titanium tin sulfide TiSnS₄ in I-4 / PBEsol / θD^el 197.6 K
B₃As₂Sb in I-4m2 / PBEsol / θD^el 584.8 K
delafossite cuprous aluminate in R-3m / PBEsol / polycrystalline shear modulus in the Voigt-Reuss-Hill approximation 82.58 GPa / VRH Young's modulus 215.2 GPa / single-crystal elastic constant C11 301.6 GPa / single-crystal elastic constant C12 77.07 GPa / single-crystal elastic constant C13 94.58 GPa / single-crystal elastic constant C33 581.0 GPa
C in Fd-3m, +1.6% uniaxial strain along [001] / PBE (remark: without LO-TO splitting) / highest Γ-point phonon frequency 1288 cm⁻¹ [measured: unstrained C (diamond, Fd-3m): highest zone-centre phonon = 1332.3 cm⁻¹ (triply degenerate, only first-order mode, Raman)]
beta-PdCu, -2% uniaxial strain along [110] / r2SCAN (remark: without LO-TO splitting) / highest Γ-point phonon frequency 222 cm⁻¹
InAl₂P₂As in P3m1 / PBEsol / hole eff. mass (directional harmonic avg.) 0.222 mₑ / polycrystalline shear modulus in the Voigt-Reuss-Hill approximation 37.66 GPa / VRH Young's modulus 96.64 GPa / single-crystal elastic constant C11 130.9 GPa / single-crystal elastic constant C12 48.31 GPa
perovskite potassium trifluorozincate in Pm-3m / r2SCAN / average electron effective mass 0.46 mₑ
bcc elemental silver / r2SCAN / mean magnitude of the group velocity on the Fermi surface 14.44 10⁵ m/s / Drude ħω_p (rms average over x, y and z) 9.382 eV / direction-averaged resistivity scaling figure of merit (ρ0λ) 8.345 10⁻¹⁶ Ω m² / total energy with respect to the face-centered cubic phase 33.73 meV/atom [measured: Ag (Fm-3m): plasma energy = 9 eV (approximate, Drude plasma energy)]
strontium monosilicide (SrSi) in Cmcm, on the lattice of BaSi / PBEsol / total EPC strength λ 0.283 / electron mean free path λ (300 K) 7.777 nm
Ag-In compound Ag₃In in P-3m1 / PBEsol / bulk resistivity × MFP, basal plane 9.267 10⁻¹⁶ Ω m² / c-axis resistivity–mean free path product 10.26 10⁻¹⁶ Ω m²
TiTaAl2 in P4/mmm / PBEsol / mean atomic volume 16.1 Å3/atom
lutetium titanium hydride LuTi₃H₈ in Pm-3m / PBEsol / longitudinal sound velocity vl (polycrystalline) 5.640 km/s / vt (polycrystal) 2.607 km/s / θD^el 442.7 K
Sc₂BC₂ in I4/mmm / PBEsol / phonon-induced electrical resistivity parallel to the basal plane at 300 K 25.99 micro-ohm cm / phonon resistivity ρph parallel to c at T = 300 K 11.23 micro-ohm cm / total EPC strength λ 0.290 / electron mean free path λ (300 K) 8.371 nm
Ga in Cmce, at 10 GPa / PBEsol (remark: doubtful) / length of lattice vector b 7.333 Å [measured: Ga (Cmce): a = 4.523, b = 7.661, c = 4.524 Å (diffraction, on the paper's own axes)]
hafnium titanium silicide Hf₂TiSi₃ in P-3m1 / PET-MAD-S 1.6 (machine-learned potential) / compression modulus 126 GPa
In₂NP in R3m / PBEsol / density 5.657 g/cm3 / average nearest-neighbour interatomic distance 2.267 Å / unit-cell parameter a 3.819 Å / c lattice constant 19.15 Å / average distance from the In site to its first coordination shell 2.252 Å